Computed values

formula	space group	case	method	remark	atomic volume [A^3/atom]	experiment
ScPd2Ag	P4/mmm	-	PET-OMat-S (machine-learned potential)	-	16.7	-
ScTa5	Cmmm	-	PBEsol	-	18.2	-
TiNb2RuN4	P-3m1	-	r2SCAN	-	10.3	-
Pt3Au	Cmmm	-	optB88-vdW	-	16.4	-
SiGe3S4Se4	Imm2	-	SevenNet-l3i5+D3(BJ) (machine-learned potential)	doubtful: it relaxed to a cell whose proportions differ from the given one's by over 8%	25.2	-
LiLaRhSb	F-43m	-	MS2	-	19.6	-
AgBiW2O8 (silver bismuth tungstate)	P-1	-	HSE06	-	13.8	-
SrAl2Te4	I422	-1.5% equibiaxial strain in (001)	r2SCAN-L	-	32.8	-
In2Al2PAs3	Pmm2	-	MS1	-	25.1	-
Pb2C	I-4m2	-	MS-B86bl	-	25.2	-
Zn4Si	I4/m	-	MACE-MPA-0 (machine-learned potential)	-	15.6	-
In3Al4P7	R3m	+3.6% [1-100] uniaxial strain	PBEsol	-	22.8	-
Mg3N2 (magnesium nitride)	P6_3/mmc	-	SCAN	-	12.4	-
SrLaNaSSe2	Cmcm	-	HISS+SOC	-	27.5	-
Ba2ZnSeO6	Fm-3m	+2.4% equibiaxial strain in (001)	vdW-DF3-opt1	-	13.0	-
omega-phase titanium	-	+1.5% [0001] uniaxial strain	GFN1-xTB (tight binding)	-	18.4	unstrained Ti (P63/mmc): volume = 17.64 Å³/atom (diffraction)